Computed values

Crystal & Space group & System & observed & Theory & Result \\
\hline
CrIr$_2$Ag & P4/mmm & - & - & r²SCAN & density 15.54 g/cm³; energy above competing phases 48 meV/atom; cohesive energy 5.29 eV/atom; states at Fermi level 0.72 per eV per atom \\
CuRuO$_5$ & Cmcm & - & - & r²SCAN+rVV10 & net moment 0.00 μB/atom \\
Mg$_3$Fe$_9$O$_{16}$ & P2 & - & - & r²SCAN+U & shear modulus 79 GPa; Young's modulus 207 GPa \\
TeO3 & P-1 & - & TeO3 (R-3c): volume 11.27 Å³/atom (diffraction) & r²SCAN & volume 14.7 Å³/atom \\
TiNb$_4$Te$_2$Se$_6$ & P6$_3$/mmc & - & - & r²SCAN & density 6.69 g/cm³; energy above competing phases 13 meV/atom; cohesive energy 4.86 eV/atom; states at Fermi level 0.33 per eV per atom \\
Mg2FeZnGe2 & P4/nmm & - & - & r²SCAN & net moment 0.00 μB/atom \\
Ga$_4$O$_5$ & Pnma & - & - & r²SCAN & energy of formation -1.89 eV/atom \\
BaY$_2$TiO$_6$ & C2/m & - & - & r²SCAN & volume 15.6 Å³/atom \\
Ac2NI3 & P-1 & - & - & vdW-DF-cx & density 6.90 g/cm³; energy above competing phases -81 meV/atom \\
Nb$_2$V$_{10}$Au$_3$Hg & Fmm2 & - & - & r²SCAN & energy of formation -0.05 eV/atom \\
CoTiN(110) & P4/nmm & - & - & r²SCAN & work function 3.71 eV \\
NbFe2C2 & P-1 & double counting: fixed, bands: r2scan, kelvin: 600 & - & r²SCAN+DMFT at 600 K with a fixed double counting, paramagnetic & paramagnet's gap by DMFT 0.0 eV; paramagnet's largest lasting local moment along one axis by DMFT 0.49 μB; largest instantaneous local moment along one axis by DMFT 1.81 μB \\